According to PET-OMat-S (machine-learned potential), cobalt(II) selenide (CoSe) (space group P6$_{3}$/mmc, no. 194) (using the TiSe cell parameters) (remark: without LO-TO splitting) has a maximum zone-center phonon frequency (no LO-TO splitting) of 139 cm-1.
At the PET-MAD-S 1.6 (machine-learned potential) level, Ti$_{2}$SnMoS$_{8}$ (space group C2/m, no. 12) (shear strain of +1.8% between the [010] and [100] directions) shows a strain energy of 0.755 meV/atom and a shear component of the stress tensor of 0.641 GPa.
According to PBEsol, AlB2-type hafnium diboride (remark: without LO-TO splitting) has a maximum zone-center phonon frequency (no LO-TO splitting) of 823 cm-1.
According to PBEsol, AlBN2 (space group P-4m2) (+2% biaxial strain in the (100) plane) has an electron effective mass m* of 0.42 m_e.
According to Stillinger-Weber (force field), CdZn4Se5 (space group I-4m2) (-3% uniaxial strain along [001]) has an atomic volume of 23.4 A^3/atom.
At the PBE level, CoNi$_{2}$Cu$_{2}$ (space group R3m, no. 160) shows an electronic DOS in a window of about ±0.2 eV centered on the Fermi energy of 0.978 states/eV per atom, a spin polarisation of the electronic states near the Fermi level of -61.72 % and a maximum site-projected spin moment of 1.655 Bohr magnetons.
At the PBE+U level, EuPdAl$_{4}$ (space group Pmma, no. 51) shows a magnetic moment per atom of 0.00 μB per atom.
According to PBE, ScNi$_{4}$As$_{2}$ (space group P4$_{2}$/mnm, no. 136) has a ΔH$_{f}$ of -0.58 eV/atom.
According to PBE, a 2D slab of germanium selenide (GeSe) (isotropic in-plane strain of +1.5%) has a strain energy of 2.755 meV/atom and an average in-plane stress σ$_{2D}$ (+ tensile, − compressive) of 0.652 N/m.
At the PBE level, HfMoWTiO$_{8}$ (space group Pm, no. 6) shows an electronic DOS in a window of about ±0.4 eV centered on the Fermi energy of 0.457 states/eV per atom, a spin polarisation of the electronic states near the Fermi level of 20.14 % and a maximum site-projected spin moment of 0.737 Bohr magnetons.
According to CHGNet 0.3.0+D3(BJ) (machine-learned potential), bismuth(III) sulfide (Bi$_{2}$S$_{3}$) (space group R$\bar{3}$m, no. 166) (uniaxial strain ε = -1% along [11$\bar{2}$0]) has a strain energy of 0.044 meV/atom and a σ$_{uniaxial}$ (tensile > 0) of 0.000 GPa.
According to PW91+U, pyrochlore lead pyrotantalate has an atomic volume of 14.3 A^3/atom.
At the LDA level, InI (space group Cmcm) (remark: without LO-TO splitting) shows a maximum zone-center phonon frequency (no LO-TO splitting) of 94 cm-1.
At the PBEsol level, matlockite (PbFCl) (uniaxial strain ε = -4.5% along [001]) shows a softest optical mode frequency at q = 0 (negative if unstable) of 47.74 cm-1, a mean clamped-ion dielectric constant of 4.827, a mean long-wavelength refractive index of 2.197 and an optical birefringence (extraordinary minus ordinary) of -0.089. Measurements on unstrained PbFCl (P4/nmm) find a refractive index of 2.15 (single crystal, at 420 nm).
According to AM05, Ni$_{3}$Sn$_{2}$Sb$_{2}$ (space group Cm, no. 8) (remark: doubtful: it includes the strain energy of another functional's geometry) has a ΔH$_{f}$ of -0.27 eV/atom.
According to PBEsol, alpha-CsCl (space group Pm-3m) (-1% biaxial strain in the (111) plane) has a lattice parameter a of 4.048 Å, a crystal density of 4.215 g cm⁻³, an avg. NN distance r$_{NN}$ of 3.491 Å, a min. Cl–1NN distance of 3.491 Å, a maximum first-shell bond length around chlorine of 3.550 Å and an ε$_{⊥}$ (normal to the (111) plane) of 0.893 %. Experimentally, unstrained CsCl (CsCl structure, Pm-3m) has a density of 3.988 g/cm³ (298 K, X-ray density, X-ray diffraction). Experimentally, unstrained CsCl (cubic CsCl type, Pm-3m) has a = 4.12 Å (quoted experimental value).